Calculated properties

Crystal; Space group; Case; Theory; Remark; Result; lab value
ordered Sc0.2Ga0.4Al0.4N; R3m, No. 160; -; evGW0@PBEsol; -; calculated band gap Eg 3.86 eV; -
TiSnPtSe6; P3m1, No. 156; -; SCAN+rVV10; doubtful: the gap is so narrow that the bands may be crossed or inverted; calculated min. direct gap 0.324 eV; -
SrOBr; C2/m, No. 12; -; r2SCAN+D3(BJ); doubtful; hole effective mass (harmonic mean over directions) 5.983 mₑ; -
Hf2NbC2N; I4mm; -; PBEsol; -; "lowest optical-branch frequency at the BZ center (negative for an imaginary mode) 134.3 cm^-1; ab-plane electron-phonon resistivity at room temperature 18.24 μΩ-cm; e-ph resistivity at room temperature (I ∥ c) 32.27 μΩ-cm; electron-phonon mass enhancement parameter λ 0.590; mean free path of electrons at room temperature 5.374 nm"; -
NaLi2As; Fm-3m, No. 225; -; r²SCAN; -; "theoretical density 2.863 g/cc; average nearest-neighbor distance ⟨dNN⟩ 2.761 Å; unit cell dimension a 6.377 Å; mean As-site bond distance (CN = 8) 2.761 Å"; -
KLaZr2O6; P4/mmm, No. 123; -; PBEsol; -; bulk elastic modulus 167 GPa; -
BaBiO2Cl; Cmcm, No. 63; -; PBEsol; -; cell volume per atom 21.4 Å³ per atom; -
YTaAs; I4/mmm; -; LDA; doubtful; mean density of states in a window of roughly ±0.4 eV centred on EF 0.608 states/eV per atom; -
1T-NbTe2; -; external pressure of 2 GPa; rVV10; -; cell volume per atom 26.6 Å³ per atom; NbTe2 (C2/m) at ambient pressure: volume 26.20 Å³/atom (diffraction)
BaS3; Aea2, No. 41; -; r²SCAN; without LO-TO splitting; top zone-centre optical mode 477 cm^-1; -
BaZn2O3; Immm, No. 71; -; PBEsol; -; max. Γ phonon freq. (computed cell) 558.8 cm^-1; -
NbNi2Zn; P4/mmm, No. 123; -; PBEsol; -; Debye temperature ΘD from the average sound velocity 414.7 K; -
Nb2CdCl6; C2/m, No. 12; -; r2SCAN+D3(BJ); -; formation enthalpy -1.37 eV atom⁻¹; -
Ca2CdO3; Immm, No. 71; -; SevenNet-0 (machine-learned potential); -; formation enthalpy -2.36 eV atom⁻¹; -
ordered Cd0.6Zn0.4S0.2Se0.8; R3m, No. 160; -; r²SCAN; -; cell volume per atom 25.6 Å³ per atom; -
B3N2P; I-4m2; +1.5% biaxial strain in the (110) plane; GFN1-xTB (tight binding); -; cell volume per atom 8.0 Å³ per atom; -
LaYNiCu; Amm2, No. 38; -; PET-OMat-S (machine-learned potential); -; cell volume per atom 22.4 Å³ per atom; -
AuCl; I4_1/amd, No. 141; -; r²SCAN; -; cell volume per atom 25.7 Å³ per atom; -
ordered MgS0.8Te0.2; I-4, No. 82; -; AM05; -; formation enthalpy -1.20 eV atom⁻¹; -
CrB-type WB; -; under uniaxial strain of +1.2% in the [010] direction; HSE06; -; calculated band gap Eg 0.00 eV; unstrained WB (Cmcm): band gap 0 eV (a metal, no gap)
B5P4Sb; Imm2, No. 44; -; PBEsol; doubtful; me* 0.30 mₑ; -
ZrTiZnGa; I-4m2, No. 119; -; PBEsol+DMFT; -; "maximum long-time d-shell magnetic moment in the paramagnetic phase 0.328 Bohr magnetons; maximum equal-time d-shell moment 1.684 Bohr magnetons; quasiparticle mass enhancement 1.200"; -
Ta5Mo3; Pmm2, No. 25; -; HSE06; -; mean density of states in a window of roughly ±0.2 eV centred on EF 0.691 states/eV per atom; -
AgCd2InO4; I-42m, No. 121; at the lattice parameters of AgZn2InO4; r²SCAN; -; lowest optical-branch frequency at the BZ center (negative for an imaginary mode) -91.41 cm^-1; -
Ca2MgNBi; P4/mmm; -; optPBE-vdW; -; cell volume per atom 21.6 Å³ per atom; -
Hf4Pd; I4/mmm, No. 139; at the lattice parameters of Ti4Pd; PBEsol; -; lowest optical-branch frequency at the BZ center (negative for an imaginary mode) 93.65 cm^-1; -
CsNa2Sc3Se6; Cm, No. 8; -; AM05; -; cell volume per atom 25.6 Å³ per atom; -
Ta2Zr4C3; P3m1, No. 156; -; LDA; doubtful: it includes the strain energy of another functional's geometry; formation enthalpy -0.60 eV atom⁻¹; -
Rb2InBiI6; R-3; -; PBEsol; without LO-TO splitting; top zone-centre optical mode 109 cm^-1; -
CuGaCl4; I-4; -; PBEsol; -; cell volume per atom 25.2 Å³ per atom; CuGaCl4 (P-42c): volume 24.90 Å³/atom (288 K, diffraction)
rhombohedral InSe; -; under uniaxial strain of -2.4% in the [11-20] direction; r2SCAN+D3(BJ); -; "E_strain 3.409 meV/atom; uniaxial stress (tension positive) -1.545 GPa"; -
Zn4TeSeCl4; C2/m, No. 12; -; rVV10; doubtful: the cells may differ in a second way, such as a distortion that only some of them made, so their differences needn't come from the stated change; max. Γ phonon freq. (computed cell) 269.5 cm^-1; -